Calculated properties

Q: What does PET-OMat-S (machine-learned potential) give for L12 Fe3Ga in Pm-3m?
A: The volume per atom is 12.2 Å3/atom.
In experiments on it, the volume is 12.45 Å³/atom (diffraction).